Computed values

Task: estimate the DFT-HSE06 result for a substitutional nitrogen impurity at the oxygen site (N<sub>O</sub>) (4-fold site) in rhombohedral Y<sub>6</sub>UO<sub>12</sub> (#148) (site fraction 1/24).
Answer: calculated E<sub>LUMO</sub> − E<sub>HOMO</sub> 2.563 eV, cell spin magnetic moment 1 μB and highest spin magnetic moment among all atomic sites 0.694 μB

Q: What does r2SCAN+D3(BJ)-ATM give for tetragonal Ti<sub>2</sub>NbCN<sub>2</sub> (001) (#139) (12.8 Å thick film)?
A: The DOS near E<sub>F</sub> (about ±0.2 eV) is 0.323 states/eV per atom.

Task: estimate the HSE12s result for rhombohedral Sc<sub>3</sub>Hf<sub>5</sub>N<sub>8</sub> (#166).
Answer: DOS near E<sub>F</sub> (about ±0.4 eV) 0.216 states/eV per atom

Q: What does PBEsol+DMFT give for YCo2SiP (I4mm)?
A: The maximum long-time d-shell magnetic moment in the paramagnetic phase is 0.234 μB and the instantaneous d-shell moment (maximum over sites) is 1.371 μB.

Q: What does DFT-r2SCAN give for a substitutional oxygen impurity at the nitrogen site (O<sub>N</sub>) (site 6 of 8) in rhombohedral HfZr<sub>2</sub>Ti<sub>5</sub>N<sub>8</sub> (#160) (12.5% O doping)?
A: The unit-cell parameter a is 3.085 angstrom, the lattice parameter c is 60.77 angstrom, the average bond length at the dopant site (6 nearest neighbors) is 2.280 angstrom and the volumetric strain based on volume per atom is 0.210 %.

Q: What does MACE-MPA-0 (machine-learned potential) give for rhombohedral IrNi (10-10) (#166) (4.6 Å thick film)?
A: The surface formation energy is 2.3 J m⁻².

Task: estimate the DFT-r2SCAN result for a substitutional strontium impurity at the yttrium site (Sr<sub>Y</sub>) in M'-yttrium tantalate (#13) (site fraction 1/4).
Answer: cell spin magnetic moment 0.960 μB and highest spin magnetic moment among all atomic sites 0.090 μB

Task: estimate the DFT-PBEsol result for RuPt2Au (R-3m).
Answer: minimum optical phonon frequency ω<sub>min</sub> at the Γ point (imaginary modes negative) 50.38 cm⁻¹

Task: estimate the DFT-PBEsol result for tetragonal Na<sub>5</sub>HCl<sub>4</sub> (100) (#139) (5.9 Å thick film).
Answer: surface formation energy 0.4 J m⁻²

Q: What does DFT (LDA) give for hexagonal Co<sub>3</sub>Ni<sub>3</sub>Cu (#176)?
A: The calculated bandgap is 0.0 eV.

Task: estimate the LAK result for a substitutional tin impurity at the germanium site (Sn<sub>Ge</sub>) in orthorhombic zinc germanium nitride (site fraction 1/8).
Answer: calculated width of the largest electronic gap close to E<sub>F</sub> 2.414 eV and calculated E<sub>LUMO</sub> − E<sub>HOMO</sub> 2.414 eV
Experimentally, undoped ZnGeN2 (Pna21) has a band gap of 3.42 eV (powder).

Q: What does DFT-r2SCAN give for a substitutional phosphorus impurity at the tellurium site (P<sub>Te</sub>) in trigonal Rh<sub>2</sub>BiTe<sub>3</sub> (#147) (site fraction 1/18)?
A: The calculated E<sub>LUMO</sub> − E<sub>HOMO</sub> is 0.000 eV.

Q: What does DFT-HSE06 give for the (11-20) surface of MgCN2 (R-3m) (6.5 Å film)?
A: The surface formation energy is 0.6 J m⁻².

Task: estimate the DFT (LDA) result for cubic MnPtCuAl (#216).
Answer: net spin moment 0.9 μB per atom

Task: estimate the PET-MAD-S 1.6 (machine-learned potential) result for the (110) surface of NaTaN2 (I-42d) (7.5 Å film).
Answer: surface formation energy 1.9 J m⁻²

Task: estimate the DFT (LDA) result for a neutral Al interstitial in Ti2AlSn (P4/mmm) (32-atom cell).
Answer: DOS near E<sub>F</sub> (about ±0.4 eV) 0.769 states/eV per atom

Q: What does DFT (LDA) give for orthorhombic Cu<sub>5</sub>AgZnO<sub>8</sub> (#71) (remark: doubtful: it includes the strain energy of another functional's geometry)?
A: The mixing energy relative to Cu<sub>6</sub>ZnO<sub>8</sub> and Ag<sub>6</sub>ZnO<sub>8</sub> in the Fm-3m structure is 3.708 meV atom⁻¹.

Q: What does DFT-r2SCAN give for tetragonal ZrRuCo<sub>2</sub>B (#123)?
A: The DOS near E<sub>F</sub> (about ±0.4 eV) is 0.378 states/eV per atom, the spin polarization near the Fermi level is -36.37 % and the highest spin magnetic moment among all atomic sites is 0.782 μB.

Task: estimate the DFT-r2SCAN result for monoclinic K<sub>2</sub>PbSSe (010) (#11) (6.5 Å thick film).
Answer: electron affinity 1.5 eV

Q: What does PET-OMAD-S (machine-learned potential) give for a neutral S vacancy (next to 2 Fe, 1 Rh and 1 S) in FeRhS4 (P21/c) (24-atom cell, from the pure elements)?
A: The ΔE<sub>f</sub> is 2.3 eV.

Task: estimate the DFT (LDA) result for a substitutional gallium impurity at the silicon site (Ga<sub>Si</sub>) in cubic ordered Si<sub>0.5</sub>Sn<sub>0.375</sub>Ge<sub>0.125</sub> (#215) (6.25% Ga doping).
Answer: DOS near E<sub>F</sub> (about ±0.4 eV) 0.161 states/eV per atom

Q: What does DFT-r2SCAN give for a neutral Mg-on-Sb antisite in Mg2Pd3Sb (P-3m1) (36-atom cell, from the pure elements)?
A: The ΔE<sub>f</sub> is -0.5 eV.

Task: estimate the DFT-HSE06 result for tetragonal K<sub>2</sub>LiScCl<sub>6</sub> (100) (#87) (3.4 Å thick film).
Answer: calculated bandgap 3.7 eV

Q: What does HSEsol give for a substitutional phosphorus impurity at the nitrogen site (P<sub>N</sub>) (site 3 of 5) in monoclinic Ga<sub>5</sub>AlN<sub>5</sub>As (#8) (site fraction 1/15)?
A: The DOS near E<sub>F</sub> (about ±0.4 eV) is 0.026 states/eV per atom.